Simulation summary

compound, space group, case, measured, method, remark, result
gallia (Ga2O3), "Pbcn, no. 60", "(010) biaxial strain, ε = +1%", "unstrained Ga2O3 (beta (monoclinic), C2/m): highest zone-centre phonon 766.2 cm⁻¹ (single crystal, Raman spectroscopy)", PBEsol, without LO-TO splitting, highest phonon wavenumber at q = 0 (without LO–TO splitting) 691 1/cm
ordered MgSe0.5Te0.5, "P4/mmm, no. 123", applied [100]–[001] shear of +3.38%, -, PBEsol, -, softest optical mode frequency at q = 0 (negative if unstable) 33.98 1/cm
Ga2InP2Sb, "Cm, no. 8", -, -, HSE06, -, unit-cell parameter a 13.59 angstrom; unit-cell parameter b 4.117 angstrom; unit-cell parameter c 5.848 angstrom; mass per unit volume 4.909 g/cm3; average distance from each atom to its closest neighbor 2.443 angstrom; mean bond length at the In site for 4-fold coordination 2.618 angstrom
Cd3Hg3S2Se4, P-3m1, -, -, PBEsol, -, calculated energy band gap 0.00 eV
Rb2SrSnTe4, I-42m, -, -, MS1, -, mean atomic volume 41.4 Å³/atom
AsBaSb, "Amm2, no. 38", external pressure of 3 GPa, -, r2SCAN+SOC, -, calculated energy band gap 0.00 eV
FeRh2In, Fm-3m, -, -, MACE-MPA-0 (machine-learned potential), -, mean atomic volume 15.4 Å³/atom
La2PoS2, "C2/m, no. 12", -, -, PBEsol, -, unit-cell parameter a 8.147 angstrom; unit-cell parameter b 4.705 angstrom; unit-cell parameter c 7.820 angstrom; mass per unit volume 6.104 g/cm3; average distance from each atom to its closest neighbor 2.938 angstrom; mean bond length at the S site for 4-fold coordination 2.820 angstrom
MgY5, "P-6m2, no. 187", -, -, PBEsol, -, mean atomic volume 30.1 Å³/atom
Bi2O3, R-3c, -, Bi2O3 (P-421c): volume 16.91 Å³/atom (diffraction), r2SCAN+D4, -, mean atomic volume 15.9 Å³/atom
silver aluminum disulfide (AgAlS2), "P3m1, no. 156", "(10-10) biaxial strain, ε = +1%", -, PET-OMAD-S (machine-learned potential), without LO-TO splitting, highest phonon wavenumber at q = 0 (without LO–TO splitting) 439 1/cm
BiO8SbSc2, "Immm, no. 71", -, -, MACE-MPA-0 (machine-learned potential), without LO-TO splitting, highest phonon wavenumber at q = 0 (without LO–TO splitting) 673 1/cm
Al2InN3, "I-4m2, no. 119", under uniaxial strain of -3% in the [110] direction, -, PBEsol, -, elastic strain energy 4.748 meV/atom; axial stress under uniaxial loading (tensile positive) -3.937 GPa
AgAuNi3Sn, "R3m, no. 160", -, -, PBEsol+DMFT, -, highest long-lived on-site d-electron moment in the paramagnetic (PM) phase 0.294 μB; largest instantaneous d-shell moment m_inst 1.003 μB; quasiparticle mass renormalisation 2.004
AlFe2Zr2, "Immm, no. 71", "+3% strain along [100], no Poisson relaxation", -, PBEsol, without LO-TO splitting, highest phonon wavenumber at q = 0 (without LO–TO splitting) 322 1/cm
Co3CuTa2, "R-3m, no. 166", -, -, PBEsol, -, single-crystal elastic constant C33 449.4 GPa; single-crystal elastic constant C44 101.9 GPa; isotropic Poisson ratio (VRH) 0.295; polycrystalline longitudinal elastic wave velocity v_l 5.603 km s⁻¹; isotropic aggregate V_S 3.019 km s⁻¹; Debye temperature from elastic wave velocities 433.1 K